DFT results

At the DFT (PBEsol) level, rhombohedral SSn$_5$Te$_4$ in R$\bar{3}$m shows a volume of 29 Å³/atom.
At the TASK level, Rb2CdSnCl6 in R-3 shows a hole mass (harmonic mean over directions) of 0.809 m_e.
At the DFT (PBEsol) level, Ag5Pb in R32 shows a bulk modulus of 98 GPa.
According to PET-OMat-S (machine-learned potential), tetragonal tantalum vanadium carbide (Ta$_2$VC$_3$) in P4/mmm has a bulk modulus of 307 GPa.
According to PET-MAD-S 1.6 (machine-learned potential), cubic CaAg$_2$Sn intermetallic in Fm$\bar{3}$m has a lowest optical phonon at the zone centre (negative if imaginary) of 78.91 cm⁻¹.
According to PET-OMat-S (machine-learned potential), rhombohedral lanthanum iridium telluride (La$_2$IrTe) in R$\bar{3}$m has a lowest optical phonon at the zone centre (negative if imaginary) of 74.17 cm⁻¹.
According to MACE-MPA-0 (machine-learned potential), tetragonal Ti$_2$NiAu intermetallic in P4mm ((100) biaxial strain, ε = -1.2%) has a lowest optical phonon at the zone centre (negative if imaginary) of 114.7 cm⁻¹.
According to OFR2, cubic Rh$_3$Ir intermetallic in Pm$\bar{3}$m has a density of states within about 0.2 eV of the Fermi level of 1.240 states/eV per atom and a mean Fermi velocity of 5.199 10⁵ m/s.
At the HISS level, tetragonal Al$_4$As$_3$GaP$_2$ in I$\bar{4}$m2 shows a theoretical band gap of 2.4 eV.
According to r²SCAN+rVV10, PbZnSSe in P63mc (at 2 GPa) has a theoretical band gap of 0.7 eV.
At the DFT (PBEsol) level, orthorhombic Mn$_2$FeNi intermetallic in Pmm2 (6 GPa) shows a volume of 10 Å³/atom.
At the DFT (r2SCAN) level, Mg3Zn2 in P-3m1 shows a lattice constant a of 4.553 Å, a lattice constant c of 5.477 Å, a density of 3.440 g/cm³ and a mean distance to the nearest neighbour of 2.721 Å.
According to HSEsol+SOC, orthorhombic GePb$_5$Sn$_2$ in Cmm2 has a density of states within about 0.2 eV of the Fermi level of 0.127 states/eV per atom.
At the DFT (r2SCAN) level, rhombohedral aluminum carbide ((10$\bar{1}$0) biaxial strain, ε = +1%) shows a strain normal to the (10-10) plane of -0.488 %.
At the DFT (r2SCAN) level, CsPtH2 in Cmcm (on the lattice of FrPtH2) (remark: doubtful: a control may not isolate what it is meant to, or may not be quite as described; without LO-TO splitting) shows a highest zone-center phonon frequency of 1671 cm-1.
When SiC (P63mc) is measured, the thermal conductivity is 4.9 W/(cm K) (6H, 293 K, doping 1e17 cm-3), the thermal conductivity is 490 W/(m K) (6H, single crystal, in the basal plane, 300 K, high purity) and the thermal conductivity is 273 W/(m K) (6H, single crystal, along c, 300 K, semi-insulating). According to DFT (r2SCAN), 6H-silicon carbide has a lowest optical phonon at the zone centre (negative if imaginary) of 147.4 cm⁻¹, a mean lattice thermal conductivity at 300 K of 354.8 W/(m K), a lattice thermal conductivity across the c axis at 300 K of 401.3 W/(m K), a lattice thermal conductivity along the c axis at 300 K of 261.8 W/(m K) and a mean lattice thermal conductivity at 300 K with a single isotope of each element of 400.9 W/(m K).
According to DFT (PBEsol), CaTaNO₂ in P4mm has a volume of 13 Å³/atom.
When C3Lu2N6 (R32) is measured, the volume is 15.16 Å³/atom (293 K, diffraction). At the TPSSh level, rhombohedral C$_3$Lu$_2$N$_6$ in R32 shows a volume of 15 Å³/atom.
According to hybrid DFT (HSE06), orthorhombic Zr$_4$Mo$_4$Al$_3$Ga intermetallic in Amm2 ((001) biaxial strain, ε = -1.2%) has a density of states within about 0.4 eV of the Fermi level of 0.415 states/eV per atom and a mean in-plane stress, positive in tension of -3.767 GPa.
When SnO2 (P42/mnm) is measured, the band gap is 3.6 eV (300 K, optical). According to optB88-vdW, rutile tin dioxide in P4$_2$/mnm has a theoretical smallest direct gap of 0.721 eV.
According to PBEsol+D3(BJ), orthorhombic sodium silver telluride (NaAgTe) in Cmme (remark: doubtful: it relaxed to a cell whose proportions differ from the given one's by over 8%) has a hole mass (harmonic mean over directions) of 1.365 m_e.
According to DFT (r2SCAN), orthorhombic Ru$_2$CuAl$_3$ intermetallic in Cmmm has a formation energy of -0.7 eV/atom.
At the PET-OMat-S (machine-learned potential) level, rhombohedral AsGaIn$_3$P$_3$ in R3m shows a formation energy of -0.2 eV/atom.
According to BLYP, hexagonal WPtCu intermetallic in P$\bar{6}$m2 (fixed NbPtCu cell) has a theoretical band gap of 0.0 eV.